DFT results

HSE06 predicts that Sn3TiS4Se4 in Cm (-1.5% uniaxial strain along [100]) has a calculated direct gap Eg,dir of 0.785 eV.
PBE predicts that ordered HfGe0.5Sn0.5 in R3m has a mean atomic volume of 22.4 A^3/atom.
LDA (VWN) gives V2Ti3Ge3 in P6_3/mcm a N(E) within ~0.4 eV of EF of 0.762 states/eV per atom.
PBE predicts that AuRuMoCo in F-43m (at 2 GPa) has a mean atomic volume of 14.7 A^3/atom.
MACE-MPA-0 (machine-learned potential) predicts that Mg4SSeTe2 in R3m has a formation energy of -1.08 eV/atom.
PW91 predicts that ZnMg3S3Se in Pmm2 has an effective mass of electrons of 0.23 m₀.
PBEsol predicts that MnCd3O4 in Pm-3m has a mean atomic volume of 12.5 A^3/atom.
PBE+U predicts that FeRuBi2O6 in R3 has a N(E) within ~0.2 eV of EF of 0.579 states/eV per atom, a spin polarisation in the vicinity of the Fermi level of -17.24 % and a highest spin magnetic moment among all atomic sites of 4.026 μB.
PBE gives InGaTe2 in I222 (+2% biaxial strain in the (010) plane, other dimensions held) a mean nearest-neighbour distance of 2.928 Å, a shortest Ga–neighbor distance in the first coordination shell of 2.699 Å and a largest Ga–ligand distance in the first coordination shell of 3.736 Å.
MACE-MPA-0 (machine-learned potential) gives ordered NiSe0.25Te0.75 in P-3m1 (P-3m1 order with 25% unlike pairs) a relative energy E_rel (reference: P-6m2 ordering) of 6.681 meV atom⁻¹.
SevenNet-0 (machine-learned potential) predicts that ordered Mg0.5Zn0.5O in Pmn2_1 has a formation energy of -2.07 eV/atom.
PET-OMat-S (machine-learned potential) predicts that TiRhAl2 in R-3m has a compression modulus of 117 GPa.
PBEsol predicts that Mg3PAs in Pmm2 (+3% biaxial strain in the (001) plane, other dimensions held) has an E_strain of 15.37 meV atom⁻¹ and a direction-averaged in-plane stress σip (positive for tension) of 3.405 GPa.
HSEsol predicts that magnesium silicon arsenide in P3m1 has a calculated VBM–CBM gap of 0.00 eV. As measured, MgSiAs2 (I-42d) has a band gap of 1.83 eV.
PBE0@PBE gives AuBS2 in I-42d a calculated direct gap Eg,dir of 3.221 eV.
optB88-vdW gives Mo2WC3 in P-6m2 (+2% uniaxial strain along [1-100]) a N(E) within ~0.2 eV of EF of 0.205 states/eV per atom.